SnPS₃, Pb incorporated on the Sn sublattice (PbSn) in a sheet, substitution level 1/6 | GGA-PBE | theoretical widest gap near the Fermi level 1.655 eV | theoretical gap between filled and empty levels 1.655 eV
TiNbGe2Si2 [C2], (100) surface, 6.4 Å film | GGA-PBEsol | work function 4.33 eV
TiSi, (100) thin film, slab thickness of about 7 Å | LDA | density of states within about 0.2 eV of the Fermi level 0.707 states/eV per atom
RbMgH3 [Pm-3m], neutral Mg interstitial, 40-atom cell | LDA | theoretical widest gap near the Fermi level 1.394 eV | theoretical gap between filled and empty levels 0.463 eV
GaNO₄(100) surface [I4̄, No. 82], 6.8 Å slab | GGA-PBEsol | surface energy -0.34 J/m²
TaWMo2 [Fm-3m] | EAM (force field) (remark: without LO-TO splitting) | highest zone-center phonon frequency 241 cm⁻¹
wurtzite InSb | SevenNet-l3i5 (machine-learned potential) | volume 36.6 Å³ per atom [observed: InSb (F-43m): volume = 33.85 Å³/atom (diffraction)]
Cu₃Sn, (0001) thin film, ~9 Å thick, outermost Sn replaced by Rh | GGA-PBE | work function 4.77 eV